Simulation summary

PET-OMat-S (machine-learned potential) gives stannite-type Cu2MnSnS4 a volume of 20.6 Å³/atom.
DFT (r2SCAN) predicts that rhombohedral ReB2 (R-3m, no. 166) ((10-10) biaxial strain, ε = -0.8%) has a volume of 8.8 Å³/atom. Experiment gives unstrained ReB2 (P63/mmc) a volume of 9.08 Å³/atom (diffraction).
hybrid DFT (HSE06) gives trigonal AlSiCN (P3m1, no. 156) a volume of 10.3 Å³/atom.
DFT (PBEsol) predicts that rhombohedral InBAl3N5 (R3m, no. 160) has a volume of 10.5 Å³/atom.
HISS gives monoclinic Rb2SnZn2Te4 (C2/m, no. 12) a volume of 34.5 Å³/atom.
DFT (r2SCAN) predicts that trigonal LaPtSbO6 (P312, no. 149) ((0001) biaxial strain, ε = -1.6%) has a volume of 13.8 Å³/atom.
SOGGA11 predicts that trigonal In3Al3As2Sb4 (P3m1, no. 156) has a volume of 30.1 Å³/atom.
MACE-MPA-0 (machine-learned potential) gives tetragonal FeCo4Al3 (P4/mmm, no. 123) a volume of 11.6 Å³/atom.
optB88-vdW predicts that monoclinic In2GaAlP3Sb (Cm, no. 8) ((001) biaxial strain, ε = -1%) has a volume of 25.6 Å³/atom.
hybrid DFT (HSE06) gives tetragonal K2BaPtO4 (I-4m2, no. 119) a volume of 17.5 Å³/atom.
hybrid DFT (HSE06) gives SrCaMg4Si2Sn2 (Amm2) a volume of 24.7 Å³/atom.
r²SCAN+rVV10 predicts that hexagonal MgZn6In (P-6m2, no. 187) has a volume of 16.3 Å³/atom.
DFT (r2SCAN) gives trigonal In2AlP2As (P3m1, no. 156) ((0001) biaxial strain, ε = -0.5%) a volume of 24.6 Å³/atom.
DFT-LDA predicts that tetragonal Ca2InSn (P4/mmm, no. 123) has a volume of 25.7 Å³/atom.
DFT (PBEsol) predicts that CsKCa2As2 (P4mm) has a volume of 34.2 Å³/atom.
rVV10 predicts that Hf2SnS3Se3 (P3m1) (+3% biaxial strain in the (0001) plane) has a volume of 25.5 Å³/atom.
PET-OMat-S (machine-learned potential) predicts that Cs2PbO3 (Cmc21) has a volume of 23.7 Å³/atom.
DFT (PBEsol) gives orthorhombic RbLiCdSeS (C2221, no. 20) a volume of 24.8 Å³/atom.
MACE-MPA-0 (machine-learned potential) gives monoclinic Ca2HfZrO6 (C2/m, no. 12) a volume of 12.9 Å³/atom.
PET-OMat-S (machine-learned potential) gives L10 ZnPt a volume of 14.6 Å³/atom. Measurements on ZnPt (P4/mmm) find a volume of 14.40 Å³/atom (diffraction).
DFT (r2SCAN) predicts that tetragonal Cs2TaOI4Br (I4mm, no. 107) has a volume of 41.7 Å³/atom.
MACE-MPA-0 (machine-learned potential) predicts that cubic Co2GaGe (Fm-3m, no. 225) ((001) biaxial strain, ε = +3%) has a volume of 12.2 Å³/atom.
DFT (PBEsol) gives orthorhombic Sc2HfC2 (Immm, no. 71) a volume of 14.9 Å³/atom.
PET-OMat-S (machine-learned potential) predicts that orthorhombic CuAu5 (Cmmm, no. 65) has a volume of 17.0 Å³/atom.
vdW-DF predicts that tetragonal Ca2MgNBi (P4/mmm, no. 123) has a volume of 22.4 Å³/atom.
DFT (PBEsol) predicts that HfNb4Mo (Amm2) has a volume of 17.7 Å³/atom.
DFT (r2SCAN) gives BaO4IBr (Aea2) a volume of 20.5 Å³/atom.
DFT (r2SCAN) gives tetragonal Hg3ZnSe4 (I-42m, no. 121) a volume of 27.6 Å³/atom.
DFT-LDA gives cubic Co2Si (Fm-3m, no. 225) a volume of 11.5 Å³/atom. Measurements on Co2Si (Pnma) find a volume of 10.89 Å³/atom (diffraction).
SevenNet-0 (machine-learned potential) gives trigonal SnSi3CGe3 (P3m1, no. 156) a volume of 20.4 Å³/atom.
DFT-LDA gives monoclinic Sc2S3 (C2/m, no. 12) (-0.75% uniaxial strain parallel to [010]) a volume of 19.8 Å³/atom.
DFT-LDA gives orthorhombic TiCrMo (Imma, no. 74) a volume of 14.4 Å³/atom.